Simulation summary

Within DFT (r2SCAN), NbTa2N (space group P4/nmm, #129) is found to have a density of 13.50 g cm⁻³, an energy relative to competing phases of 150 meV/atom, an atomisation energy per atom of 7.42 eV/atom and a density of states at the Fermi level of 0.71 per eV per atom.

Within DFT (r2SCAN), the (112) facet of Ga16Ge8TeS7 (space group I-4, #82) is found to have a specific surface energy of 0.7 J m⁻².

Ti36N (space group P-3m1, #164) (no spin) was studied in DFT (r2SCAN), where its atomic volume equals 17 Å³/atom.

Within DFT (r2SCAN), the (10-10) facet of In3Nd5Ca (space group P-62m, #189) is found to have a r2SCAN-calculated energy of nondissociative adsorption of H2O of -0.97 eV.

Ni3ZrP2 (space group C2/m, #12) was studied in DFT (r2SCAN), where its compression modulus equals 202 GPa.

B2 AgY was studied in DFT (r2SCAN), where its shear modulus G equals 31 GPa and its E-modulus equals 80 GPa.

Within DFT (r2SCAN), CuRuHf4 (space group F-43m, #216) is found to have a highest magnetic moment on any atom of 0.08 Bohr magnetons, a μ_0M_s of 0.04 T and an unsigned degree of spin polarisation at E_F of 9 %.

In experiments on Ca3Al2O6 (Pm-3m), the volume is 13.43 Å³/atom (diffraction). Within r2SCAN+rVV10, tricalcium aluminate (Ca3Al2O6) (space group R3, #146) is found to have an atomic volume of 14 Å³/atom.

Within a learned potential (on structures that it relaxed and DFT didn't), Ni3Sn-type lanthanum trialuminide (space group P6_3/mmc, #194) (ion: Al, by: vacancy, directions: 1) is found to have a diffusion barrier of aluminum vacancies along the easiest route, computed with a machine-learning force field (MLFF) of 0.59 eV.

The (100) surface of FeVTe3 (space group P21/m) was studied in r2SCAN+rVV10, where its specific surface energy equals 0.2 J m⁻².

La5Ge2C2 (space group Pnma, #62) was studied in r2SCAN+rVV10, where its formation energy from the elements equals -0.6 eV/atom.

Within DFT (LDA), Ga3Ca3N5 (space group P-1, #2) is found to have a density of 4.59 g cm⁻³ and an energy relative to competing phases of 45 meV/atom.

Ga2Ca5As6 (space group Pbam, #55) was studied in hybrid DFT (HSE06), where its magnetic moment equals 0.0 μ_B/atom.

VSnO4 (space group Cmmm, #65) was studied in r2SCAN+U+rVV10, where its shear modulus G equals 117 GPa and its E-modulus equals 302 GPa.

RbSr3Pt8 (space group R3m) was studied in DFT (r2SCAN), where its atomic volume equals 20 Å³/atom.

Sc3BO6 (space group Cmc2_1, #36) was studied in DFT (r2SCAN), where its density equals 3.98 g cm⁻³, its energy relative to competing phases equals 59 meV/atom and its atomisation energy per atom equals 7.02 eV/atom.